Simulation summary

Task: estimate the PET-MAD-S 1.6+D3(BJ) (machine-learned potential) result for C13H10N4O5 (C2, monoclinic) (under biaxial strain of +3% in the (010) plane).
Answer: mean atomic volume 10.1 Å³/atom
As measured, unstrained C13H10N4O5 (C2) has a volume of 9.89 Å³/atom (120 K, diffraction).

Task: estimate the MACE-MPA-0 (machine-learned potential) result for anatase TiO2.
Answer: mean atomic volume 11.8 Å³/atom
When it is measured, the volume is 11.36 Å³/atom (diffraction).

Q: What does PET-MAD-S 1.6 (machine-learned potential) give for A15 V3Ge (Pm-3n, cubic) (under uniaxial strain of +1.5% in the [110] direction)?
A: The mean atomic volume is 13.4 Å³/atom.
In the lab, unstrained V3Ge (Pm-3n) shows a volume of 13.48 Å³/atom (diffraction).

Task: estimate the r²SCAN result for Al2ZnO4 (Cmcm, orthorhombic).
Answer: mean atomic volume 8.6 Å³/atom
In experiments on Al2ZnO4 (Fd-3m), the volume is 9.44 Å³/atom (diffraction).

Task: estimate the PBEsol result for Au2GaAsSe4 (I-4).
Answer: mean atomic volume 25.5 Å³/atom

Task: estimate the r²SCAN+D3(BJ) result for AgNCO (Pm, monoclinic) (ordering with Pm symmetry, 100% of pairs unlike).
Answer: mean atomic volume 14.1 Å³/atom

Task: estimate the PBEsol result for Al6ScBN8 (P3m1, trigonal).
Answer: mean atomic volume 10.4 Å³/atom

Q: What does MACE-MPA-0 (machine-learned potential) give for Z phase (CrNbN)?
A: The mean atomic volume is 11.3 Å³/atom.
As measured, it has a volume of 11.36 Å³/atom (diffraction).

Task: estimate the r²SCAN result for 2H-NiBaO3 (P6_3/mmc, hexagonal) (under biaxial strain of +2% in the (0001) plane).
Answer: mean atomic volume 13.7 Å³/atom
As measured, unstrained NiBaO3 (P63/mmc) has a volume of 13.20 Å³/atom (diffraction).

Task: estimate the rev-vdW-DF2 result for Pb2SeTe (Cm, monoclinic).
Answer: mean atomic volume 31.6 Å³/atom

Q: What does MS1 give for In2AlPAs2 (P3m1) (at 3 GPa)?
A: The mean atomic volume is 24.8 Å³/atom.

Task: estimate the PET-OMAD-S (machine-learned potential) result for WNb2Si3C6 (P3m1, trigonal) (under uniaxial strain of +1% in the [1-100] direction).
Answer: mean atomic volume 12.0 Å³/atom

Q: What does r²SCAN+rVV10 give for ZnHg5STe5 (P3m1, trigonal)?
A: The mean atomic volume is 32.0 Å³/atom.

Q: What does rev-vdW-DF2 give for VMoS4 (R3m, rhombohedral)?
A: The mean atomic volume is 17.3 Å³/atom.

Task: estimate the r²SCAN result for PtNiCo2Hf4 (Pmm2, orthorhombic).
Answer: mean atomic volume 16.4 Å³/atom

Q: What does PBEsol give for Ga4In3Sb6As (Cm, monoclinic)?
A: The mean atomic volume is 30.1 Å³/atom.

Q: What does MACE-MPA-0 (machine-learned potential) give for In4GaAs2Sb3 (I-4m2, tetragonal) (under uniaxial strain of +3% in the [100] direction)?
A: The mean atomic volume is 32.5 Å³/atom.

Task: estimate the SevenNet-0 (machine-learned potential) result for NaLi3Nb4O12 (Im-3m).
Answer: mean atomic volume 12.8 Å³/atom

Task: estimate the PET-MAD-S 1.6 (machine-learned potential) result for Zn4Sr2GeSi3 (P-4m2, tetragonal).
Answer: mean atomic volume 19.3 Å³/atom

Q: What does PBEsol give for SnNi5 (Cmmm, orthorhombic) (under biaxial strain of +2% in the (001) plane)?
A: The mean atomic volume is 11.9 Å³/atom.

Q: What does r²SCAN+D3(BJ) give for ZrWS4 (Cmm2, orthorhombic)?
A: The mean atomic volume is 20.3 Å³/atom.

Q: What does rigid-ion Morse (force field) give for delafossite AlCuO2 (R-3m, rhombohedral)?
A: The mean atomic volume is 9.8 Å³/atom.
Experimentally, it has a volume of 10.04 Å³/atom (diffraction).

Task: estimate the LDA result for CBrAs (R3m, rhombohedral).
Answer: mean atomic volume 24.9 Å³/atom

Q: What does r²SCAN give for Sn2Rh3Ba (P6/mmm, hexagonal) (under biaxial strain of -3% in the (11-20) plane)?
A: The mean atomic volume is 20.5 Å³/atom.

Q: What does r²SCAN+rVV10 give for Ge3Pb2C3 (P-6m2, hexagonal)?
A: The mean atomic volume is 22.6 Å³/atom.

Task: estimate the HSE06+D3 result for C6HI2N3O6 (C2, monoclinic).
Answer: mean atomic volume 15.7 Å³/atom

Task: estimate the rVV10 result for C7H8O2Se (P-1, triclinic).
Answer: mean atomic volume 9.9 Å³/atom

Q: What does r²SCAN+SOC give for cubic GeTe (Fm-3m, cubic) (P = 4 GPa)?
A: The mean atomic volume is 24.9 Å³/atom.
Experimentally, GeTe (Fm-3m) at ambient pressure has a volume of 27.16 Å³/atom (diffraction).

Q: What does HSE06+D3 give for Kr (Fm-3m, cubic)?
A: The mean atomic volume is 54.5 Å³/atom.

Task: estimate the PBEsol result for SnGa3Zn4Sr2 (P-4m2, tetragonal) (under biaxial strain of -2.4% in the (110) plane).
Answer: mean atomic volume 20.2 Å³/atom

Q: What does r²SCAN give for Cr2MoGe (Ama2, orthorhombic) (P = 9 GPa)?
A: The mean atomic volume is 12.5 Å³/atom.

Q: What does r²SCAN give for TiMg2SiN4 (Pmc2_1, orthorhombic)?
A: The mean atomic volume is 11.4 Å³/atom.